orthorhombic calcium metatantalate (CaTa2O6) (space group No. 26), compare: structure / DFT (LDA) / volume in the local-density approximation: 12.48 Å³ per atom / formation energy in the local density approximation: -3.339 eV per atom [measured: CaTa2O6 (Pnma): volume = 12.41 Å³/atom (diffraction)]
trigonal Ba2LaAl2NbO9 (space group No. 164), compare: mixture / DFT (LDA) / volume in the local-density approximation: 11.63 Å³ per atom / formation energy in the local density approximation: -3.431 eV per atom